Calculated properties

r2SCAN gives hexagonal IrB3(11-20) surface [P-6m2] (5.8 Å slab) an average nearest-neighbour interatomic distance of 1.798 Å, a separation of the film's two opposite outermost atomic planes of 4.452 Å and a smallest interatomic separation of 1.596 Å.
PET-MAD-S 1.6 (machine-learned potential) gives B at the C position in hexagonal V4SnC2Se [P-6m2] (1/8 substitution) a substitution energy E_sub of 0.30 eV.
r2SCAN+SOC gives orthorhombic Sc3Pt2Al(100) surface [Immm] (7.1 Å slab) (remark: doubtful: it includes the strain energy of another functional's geometry) a surface energy γ of 1.48 J/m2.
HSE06 gives Sb at the Si position (site 4 of 5) in monoclinic Ta3Si5C8 [Pm] (1/10 substitution) a D(E) averaged from about 0.4 eV below to about 0.4 eV above EF of 0.225 states/eV per atom.
r2SCAN predicts that Ni4Ga3Ge [R3] has a D(E) averaged from about 0.4 eV below to about 0.4 eV above EF of 0.275 states/eV per atom.
PET-MAD-S 1.6 (machine-learned potential) gives orthorhombic GaAlNAs [Pmn2_1] a lowest zone-centre optic mode frequency (negative when imaginary) of 90.65 1/cm.
PBEsol+DMFT predicts that Pt at the Cu position in orthorhombic CuGeO3 [Pmma] (1/6 substitution) (remark: not the ground state) has a maximum PM-phase persistent d-shell moment of 0.928 μB and a largest unscreened (instantaneous) d-shell local moment of 0.972 μB.
r2SCAN+rVV10 predicts that a neutral W-on-Te antisite defect (site 1 of 2) in triclinic NbW2S4Te2 [P1] (supercell of 36 atoms) has a D(E) averaged from about 0.4 eV below to about 0.4 eV above EF of 0.266 states/eV per atom.
r2SCAN predicts that Si substituting for P in LaPS [Pnma] (6.25% Si) has an a-axis lattice constant of 5.748 Å, a b-axis length of 5.644 Å, a lattice parameter c of 17.33 Å, a mean dopant-site bond length (CN = 2) of 2.277 Å and a ΔV_atom/V_atom of 0.253 %.
mBEEF predicts that Ir at the Al position (11-fold site) in trigonal Pt2Al3 [P-3m1] (1/27 substitution) has a D(E) averaged from about 0.4 eV below to about 0.4 eV above EF of 0.248 states/eV per atom.
vdW-DF-cx gives tetragonal YNi2SiP(100) surface [I4mm] (5.8 Å slab) a surface energy γ of 2.18 J/m2.
HSE06 predicts that tetragonal MgNiN [P4/mmm] has a calculated bandgap of 0.00 eV.
vdW-DF-cx gives monoclinic K2AuIBr4 [C2/m] (remark: doubtful) a harmonic mean of the directional hole effective masses of 0.227 mₑ.
r2SCAN+rVV10 gives the (311) surface of L12 TiCo3 [Pm-3m] (4.3 Å film) (remark: doubtful) a D(E) averaged from about 0.2 eV below to about 0.2 eV above EF of 0.695 states/eV per atom, a spin polarisation in the vicinity of the Fermi level of -42.53 % and a maximum site-projected spin moment of 1.874 μB.
WC predicts that monoclinic AlGa4P2As3 [Cm] has a harmonic mean of the directional hole effective masses of 0.291 mₑ.
rMS-RPBEl gives tetragonal Y2HfP3(110) surface [I4/mmm] (13.6 Å slab) (remark: doubtful: it includes the strain energy of another functional's geometry) a surface energy γ of 0.58 J/m2.
r2SCAN+D4 gives a neutral P vacancy (site 1 of 2) in K2P3 [Fddd] (40-atom cell) a total spin magnetic moment of the cell of 1 μB and a maximum site-projected spin moment of 0.169 μB.
HISS gives monoclinic Sr2ScZrO6(010) surface [P2_1/c] (8.7 Å slab) (remark: doubtful: it includes the strain energy of another functional's geometry) a surface energy γ of 1.13 J/m2.
r2SCAN gives S substituting for N (next to 6 Ti) in Ti5Hf2C2N5 [P-1] (1 in 10) an a-axis lattice constant of 3.141 Å, a b-axis length of 6.975 Å, a lattice parameter c of 7.608 Å, a mean dopant-site bond length (CN = 6) of 2.358 Å and a ΔV_atom/V_atom of 3.689 %.
PBEsol predicts that orthorhombic Fr4RbBr5 [Immm] has a bulk modulus of 12 GPa.
r2SCAN predicts that CaNiN [P42/mmc] has an a-axis lattice constant of 3.528 Å and a lattice parameter c of 7.022 Å. Experiment gives it a = 3.581, c = 7.01 Å (powder X-ray diffraction).
PET-OMAD-S (machine-learned potential) predicts that rhombohedral Ti2NbMoC4(11-20) surface [R-3m] (6.1 Å slab) has a surface energy γ of 3.35 J/m2.
r2SCAN+D3(BJ)-ATM predicts that monoclinic CaCuF5 [C2/c] (remark: not the ground state) has a maximum site-projected spin moment of 1.266 μB.
HSE12 predicts that CaRuO3 [R-3c] has a calculated bandgap of 0.00 eV. When CaRuO3 (Pnma) is measured, the band gap is 0 eV (a metal, no gap).